r²SCAN+rVV10 gives tetragonal iron(III) oxychloride (space group I4/m, no. 87) a V/N of 16 Å³ per atom. In the lab, FeOCl (Pmmn) shows a volume of 16.47 Å³/atom (diffraction). PBE predicts that orthorhombic LiLa4AuO8 (space group Cmmm, no. 65) has a V/N of 15 Å³ per atom. In experiments on it, the volume is 14.80 Å³/atom (diffraction). r²SCAN gives Zr2RhCu (space group Fm-3m) a V/N of 18 Å³ per atom. r²SCAN+U predicts that triclinic Cs2RbGaCl6 (space group P-1, no. 2) (no spin) has a V/N of 32 Å³ per atom. PBE gives orthorhombic SmZn3 (space group Pnma, no. 62) a V/N of 19 Å³ per atom. HSEsol gives rhombohedral Cd3In2S6 (space group R3, no. 146) a V/N of 26 Å³ per atom. r²SCAN+D4 predicts that monoclinic AsO2Cl3 (space group C2/c, no. 15) has a V/N of 24 Å³ per atom. r²SCAN gives ScCo2 (space group Fd-3m) (no spin) a V/N of 13 Å³ per atom. As measured, ScCo2 (Fd-3m) has a volume of 13.63 Å³/atom (diffraction). r²SCAN predicts that monoclinic TiVSe4 (space group P2/m, no. 10) has a V/N of 22 Å³ per atom. PBE predicts that TmRu3B2 (space group P6/mmm) has a V/N of 13 Å³ per atom. Measurements on it find a volume of 12.97 Å³/atom (diffraction). PBE predicts that Zr3Ti3Si2B (space group P-62m) has a V/N of 17 Å³ per atom. r²SCAN+rVV10 predicts that monoclinic LiMnF4 (space group P2/c, no. 13) has a V/N of 10 Å³ per atom.